Calculated properties

When LuI3 [P6_3/m] (applied [0001]–[11-20] shear of +1.8%) is calculated with rev-vdW-DF2, the calculated band gap is 2.18 eV. Measurements on unstrained LuI3 (R-3) find a band gap of 4.2 eV.
We ran r2SCAN+D4 on C2H6N10O2 [P-1] ((001)-plane biaxial strain: +2%) and found that its volume is 9.1 Å³/atom. Measurements on unstrained C2H6N10O2 (P-1) find a volume of 8.77 Å³/atom (298 K, diffraction).
We ran r2SCAN on 6H-BaRuO3 [P63/mmc] and found that its volume is 13.2 Å³/atom. When BaRuO3 (R-3m) is measured, the volume is 13.78 Å³/atom (diffraction).
When Ni3C [P6_322] is calculated with HSE06, the density of states within about 0.2 eV of the Fermi level is 0.382 states/eV per atom.
We ran BEEF-vdW on TlVF8 [Amm2] and found that its mean electron mass is 0.56 m_e.
We ran r2SCAN+D3(BJ) on ordered Hf0.75Ti0.25O2 [Pm-3m] and found that its shear modulus (Hill average) is 106.3 GPa, its Young's modulus (Hill average) is 282.9 GPa and its Poisson's ratio (Hill average) is 0.331.
When ordered Ni4Zn2.5Hg0.5Ge [Cmmm] ((001)-plane biaxial strain: +1.6%) is calculated with r2SCAN, the volume is 12.3 Å³/atom.
We ran PET-OMat-S (machine-learned potential) on Cr2Co3Sn2 [R3m] and found that its lowest optical phonon at the zone centre (negative if imaginary) is 90.17 cm⁻¹.
When Ta2ZrS2Se4 [P3m1] is calculated with HSE03, the calculated band gap is 0.00 eV.
When BiScS3 [R3c] ((0001)-plane biaxial strain: -2%) is calculated with HSE06, the strain normal to the (0001) plane is 2.053 %.
We ran PBEsol on Cu4AgRh3 [Cm] and found that its density of states within about 0.2 eV of the Fermi level is 1.148 states/eV per atom.
We ran r2SCAN on InTe2 [P-3m1] (-0.5% biaxial strain in the (10-10) plane) and found that its lattice constant c is 5.595 Å, its density is 6.717 g/cm³, its mean distance to the nearest neighbour is 2.993 Å, its shortest distance from Te to its first shell of neighbours is 2.993 Å, its longest distance from Te to its first shell of neighbours is 3.425 Å and its strain normal to the (10-10) plane is 0.459 %.